DFT (PBEsol) run on copper antimony disulphide [R3m, rhombohedral] finished: enthalpy of formation = -0.06 eV atom⁻¹ [lab value: CuSbS2 (Pnma): formation enthalpy -127 kJ/mol (at 298 K, by electromotive force measurements)]
DFT (PBE) run on Al₂PAs [R3m, rhombohedral] (remark: doubtful: it includes the strain energy of another functional's geometry) finished: enthalpy of formation = -0.55 eV atom⁻¹
optB88-vdW run on Ge₃C [P3m1, trigonal] finished: enthalpy of formation = 0.98 eV atom⁻¹
DFT (PBEsol) run on lead zirconate titanate 50/50 [P4/mmm, tetragonal], Cmmm starting structure (remark: doubtful: it includes the strain energy of another functional's geometry) finished: enthalpy of formation = -2.41 eV atom⁻¹
DFT (PBEsol) run on AlBP₂ [P3m1, trigonal] finished: enthalpy of formation = -0.20 eV atom⁻¹
MACE-MPA-0 (machine-learned potential) run on gold trisulfide [Fdd2, orthorhombic] finished: enthalpy of formation = 0.07 eV atom⁻¹
TPSS run on Mo₂Se₃Te [Pmn2₁, orthorhombic] (remark: doubtful: it includes the strain energy of another functional's geometry) finished: enthalpy of formation = -0.55 eV atom⁻¹
DFT (LDA) run on HgCu₂ intermetallic [P-3m1, trigonal] (remark: doubtful: it includes the strain energy of another functional's geometry) finished: enthalpy of formation = 0.27 eV atom⁻¹
DFT (PBEsol) run on vanadium(IV) sulfide, two-dimensional (2D) nanosheet (remark: doubtful: it includes the strain energy of another functional's geometry) finished: enthalpy of formation = -0.95 eV atom⁻¹
DFT (PBE) run on copper aluminium disulphide [P6₃/mmc, hexagonal] finished: enthalpy of formation = -0.72 eV atom⁻¹
optB86b-vdW run on lead zirconium titanium oxide (Pb₃Zr₂TiO₉) [Pm, monoclinic] (remark: doubtful: it includes the strain energy of another functional's geometry) finished: enthalpy of formation = -2.66 eV atom⁻¹
PET-OMat-S (machine-learned potential) run on BePbSTe [R3m] (remark: doubtful: it includes the strain energy of another functional's geometry) finished: enthalpy of formation = -0.45 eV atom⁻¹